DFT results

Sr2CuO2Br (R-3m), (11-20) surface, 4.0 Å film | PBEsol+U+D3 (remark: doubtful: it includes the strain energy of another functional's geometry) | surface energy 0.83 J/m2
ZrVCu2Ge4 (P4mm) | GGA-PBEsol | density of states within about 0.4 eV of the Fermi level 0.352 states/eV per atom
Zr$_{2}$HfSiO$_{8}$ (No. 82) | N12 | static permittivity 22.1
ZrIn2Ga (I4/mmm) | PET-OMAD-S (machine-learned potential) | volume 20.1 Å³/atom
HfSn$_{3}$S$_{5}$Se$_{3}$ (No. 6) | SCAN+rVV10 (remark: doubtful) | hole mass (harmonic mean over directions) 0.433 m_e
Cu5Zn2Al (I4/mmm), (100) surface, 9.3 Å film | HSE12s (remark: doubtful) | density of states within about 0.2 eV of the Fermi level 0.213 states/eV per atom
RuPdP(110) surface (No. 216), 9.8 Å thin film | WC | computed band gap 0.00 eV
In$_{2}$Ga$_{4}$As$_{3}$Sb$_{3}$ (No. 157), substitutional S on the As site, 1/9 substitution | GGA-PBEsol | computed gap between filled and empty levels 0.000 eV
CuSbTe (P213) | r²SCAN | lattice constant a 6.549 Å
AgCu$_{3}$In$_{4}$Te$_{8}$ (No. 1), substitutional Ni on the Cu site (site 1 of 3), 1/6 substitution | GGA-PBEsol | computed gap between filled and empty levels 0.000 eV
ordered In$_{0.75}$Al$_{0.25}$As$_{0.75}$Sb$_{0.25}$ (No. 6), neutral As-on-Al antisite defect, 32-atom supercell | r²SCAN | mean outward shift of the defect site's first shell of neighbours 0.109 Å | largest shift of a host atom 0.263 Å
ordered MoS$_{0.5}$Se$_{1.25}$Te$_{0.25}$ (No. 156), neutral Mo-on-Se antisite defect (site 3 of 5), 36-atom supercell | GGA-PBEsol (remark: doubtful: the moment doesn't fit the electron count, so bands are partly filled on this k-mesh) | net spin moment of the cell 1.486 μB | largest spin moment on one atom 0.865 μB
rock-salt SnTe (Fm-3m), Fe substituting for Sn, 1 in 16 | N12 (remark: doubtful: it includes the strain energy of another functional's geometry) | substitution energy 1.96 eV
SrGe$_{2}$P$_{2}$ (No. 166) | HSE06 | density of states within about 0.4 eV of the Fermi level 0.059 states/eV per atom
GeBi$_{2}$S$_{4}$ (No. 166), nanosheet, 1 ML | r2SCAN+rVV10 | cleavage energy 0.28 J/m2
Zr$_{3}$Au (No. 123) | MS-B86bl (remark: doubtful) | mean Fermi velocity 2.816 10⁵ m/s
Ca2Rh3AlSi4 (P-4m2), neutral Rh vacancy (5-fold site), 30-atom cell | r²SCAN | mean outward shift of the defect site's first shell of neighbours -0.021 Å | largest shift of a host atom 0.392 Å
Bi$_{2}$AsSe (No. 166) | HSE06 (remark: doubtful: it includes the strain energy of another functional's geometry) | energy of formation -0.05 eV/atom
Hf$_{3}$Mn$_{2}$Ag (No. 123) | r²SCAN | lattice constant a 3.154 Å | lattice constant c 10.20 Å
YNiAu (P21/c), (001) surface, 10.3 Å film | r2SCAN+rVV10 | work function 3.89 eV
CoGaGe (No. 129) | r²SCAN | net moment 0.22 μB/atom
Y$_{2}$Pt$_{6}$Si (No. 166) | r²SCAN | lattice constant a 5.621 Å | lattice constant c 17.39 Å | density 14.41 g/cm³ | mean distance to the nearest neighbour 2.514 Å | mean distance from Pt to its nearest neighbour 2.395 Å
La8Rh5Ag (I-4) | r²SCAN | lattice constant a 9.171 Å | lattice constant c 8.893 Å
ordered Cd$_{0.8}$Zn$_{0.2}$Se$_{0.4}$S$_{0.6}$ (No. 1) | Stillinger-Weber (force field) | transverse speed of sound in a polycrystal 2.670 km/s | elastic Debye temperature 302.4 K
Sc$_{6}$Ga$_{2}$O (No. 225) | r²SCAN | bulk modulus 86 GPa
TaVMoC$_{2}$(11$\bar{2}$0) surface (No. 160), 4.5 Å thin film | HISS+SOC | work function 3.75 eV
PdAu2 (R-3m) | BEEF-vdW (remark: doubtful: it includes the strain energy of another functional's geometry) | energy of formation -0.03 eV/atom
TlGaF$_{6}$ (No. 148), substitutional Hg on the Tl site, 1/4 substitution | MGGAC | net spin moment of the cell 0.997 μB | largest spin moment on one atom 0.304 μB
L10 CoPt | r²SCAN | lattice constant a 2.674 Å | lattice constant c 3.730 Å; vs observed: a = 2.691, c = 3.684 Å (diffraction)
Sr$_{4}$RhAg, slab model of the (010) surface, ~14 Å thick, indexed on the ordered crystal's axes, outermost Sr replaced by Ba | GGA-PBEsol | density of states within about 0.2 eV of the Fermi level 0.727 states/eV per atom
Ba$_{2}$Pt(11$\bar{2}$0) surface (No. 166), 13.5 Å thin film | WC | computed band gap 0.00 eV
MgY$_{2}$Sc(110) surface (No. 99), 7.4 Å thin film | GGA-PBEsol | work function 3.14 eV